Calculated properties

Crystal	Space group	Functional	Volume per atom [Å³ per atom]	experiment
CaIrO3	Cmcm	BEEF-vdW	12	volume 11.31 Å³/atom (293 K, diffraction)
NiAs-type PtSn	-	rVV10	22	volume 19.91 Å³/atom (diffraction)